## BaMn₂Ge₂ [I4/mmm, no. 139], +1% equibiaxial strain in (001)
PBEsol results
lattice constant a: 4.069 Å
c-axis length: 12.26 Å
calculated density: 6.425 g/cc
average nearest-neighbour interatomic distance: 2.598 Å
minimum first-shell distance around Ge: 2.400 Å
d_max from Ge to its first coordination shell: 2.400 Å
measured: unstrained BaMn2Ge2 (I4/mmm): a = 4.473, c = 10.98 Å (270 K, neutron powder diffraction)

## Ba₂SrLu₄O₉ [R32, no. 155], 5 GPa
r2SCAN results
lattice constant a: 5.900 Å
c-axis length: 24.52 Å
calculated density: 8.130 g/cc
average nearest-neighbour interatomic distance: 2.235 Å
minimum first-shell distance around Ba: 2.697 Å
d_max from Ba to its first coordination shell: 2.764 Å